DFT results

compound	symmetry	system	theory	remark	result	observed
monoclinic cobalt diphosphide (CoP$_{2}$)	P2$_{1}$/c	-	GGA-PBEsol	-	density 5.29 g/cm³	density = 5.08 g/cm³ (monoclinic, 300 K)
CsAuO2	Cmcm	-	r2SCAN+rVV10	-	formation energy -0.88 eV/atom	-
alpha-zirconium nitride chloride	-	-	r²SCAN	-	volume 20.6 Å³/atom	ZrNCl (R-3m): volume = 17.29 Å³/atom (diffraction)
tetragonal MgRhAl	P4/nmm	-	r2SCAN+rVV10	the magnetic order is undecided	net magnetic moment 0.07 μB/atom	-
Sr2SiP4	I-42d	-	r2SCAN+rVV10	-	formation energy -0.91 eV/atom	-
orthorhombic LaRhSb	Pnma	-	PBEsol, Reuss's bound at 300 K	-	Reuss bulk modulus at 300 K by PBEsol 99.7 GPa	-
LaB6	Pm-3m	-	r2SCAN, Reuss's bound at 300 K	-	Reuss bulk modulus at 300 K by r2SCAN 173 GPa	bulk modulus = 173 GPa (CaB6 type)
orthorhombic Tl$_{2}$Pd$_{3}$Se$_{4}$	Fmmm	-	r²SCAN	-	electronic permittivity 14.74	-
cubic CsPbBO$_{3}$	P2$_{1}$3	-	a calculation of effective masses (r2SCAN on HSE06's structure, without spin-orbit coupling)	-	mean hole mass 3.30 mₑ; density-of-states mass of the electrons 3.50 mₑ; electron mass in the lightest direction 1.35 mₑ; electron mass in the heaviest direction 1.35 mₑ; electrons' distance to the next band at their edge 0.00 eV; density-of-states mass of the holes 11.39 mₑ	-
cubic SrCaIr$_{4}$	F$\bar{4}$3m	-	r²SCAN	-	largest atomic moment 0.26 μB; magnetisation 0.10 T; size of the spin polarisation at Fermi level 3 %; lead of parallel spins over the best other order 5 meV per magnetic atom	-
FeZrTe	F-43m	-	r²SCAN	-	density 8.21 g/cm³; cohesive energy 4.65 eV/atom	-
orthorhombic CuAlTeSe	Pmm2	temperature: 300, carriers: holes, doping: 19	AMSET in r2SCAN with spin-orbit coupling	-	mobility of holes at 300 K by AMSET 143 cm²/(V s); Seebeck coefficient with 10¹⁹ holes per cm³ at 300 K by AMSET 300 μV/K; peak power factor with holes at 300 K by AMSET 19.1 μW/(cm K²)	-
tetragonal CuCdSbSe$_{4}$	I$\bar{4}$	-	HSE	-	computed least direct gap 0.96 eV	-
cubic Tl$_{2}$TiCl$_{6}$	Fm$\bar{3}$m	temperature: 600, doping: 21	r²SCAN	-	conductivity mass with 10²¹ electrons per cm³ at 600 K 3.08 mₑ; complexity factor with 10²¹ electrons per cm³ at 600 K 1.7; peak power factor with electrons at 600 K for 10 fs along the best axis 32.4 μW/(cm K²); conductivity mass with 10²¹ holes per cm³ at 600 K 1.59 mₑ; complexity factor with 10²¹ holes per cm³ at 600 K 3.8; peak power factor with holes at 600 K for 10 fs along the best axis 54.4 μW/(cm K²)	-
tetragonal BaSrH$_{2}$I$_{2}$	P4mm	-	r²SCAN	-	formation energy -1.39 eV/atom	-
trigonal Ga$_{3}$AsTe$_{2}$Br$_{2}$	P3m1	-	r2SCAN+rVV10	-	density 4.92 g/cm³; energy above competing phases 23 meV/atom; cohesive energy 3.11 eV/atom	-
Hg(OH)F	P212121	-	HSE	-	computed band gap 2.78 eV	-
orthorhombic bismuth chloride (BiCl$_{3}$)	Cmcm	-	r2SCAN+D4	-	volume 25.4 Å³/atom	BiCl3 (Pna21): volume = 27.58 Å³/atom (diffraction)
monoclinic K$_{2}$Li$_{2}$SiSe$_{4}$	P2/c	-	r²SCAN	-	density 3.15 g/cm³; energy above competing phases -18 meV/atom; cohesive energy 3.44 eV/atom	-
monoclinic CaSnP$_{2}$Se$_{6}$	P2$_{1}$	-	r2SCAN, of the electrons alone, at long wavelengths	-	refractive index 2.789; birefringence 0.175	-
tetragonal CsPt$_{2}$Bi$_{2}$	I4/mmm	wavelength: 1550, thickness: 10	GGA-PBE	-	yellowness b* 10; chroma C* 10; share of sunlight that a flat surface absorbs 56 %; transmittance of daylight through a film 10 nm thick 35 %; width of the hyperbolic range of photon energy 0.29 eV; contrast of the reflectance between polarisations at 1550 nm 72 points	-
orthorhombic HfSnS$_{3}$	Pnma	-	HSE	-	computed band gap 1.90 eV	-
CaSnO3	Cmcm	-	r²SCAN	-	volume 12.2 Å³/atom	CaSnO3 (Pm-3m): volume = 10.97 Å³/atom (diffraction)
tetragonal scandium pyrogermanate (Sc$_{2}$Ge$_{2}$O$_{7}$)	I$\bar{4}$2d	-	r2SCAN, of the electrons alone, at long wavelengths	-	refractive index 2.096; birefringence 0.001	Sc2Ge2O7 (C2/m): refractive index = 1.847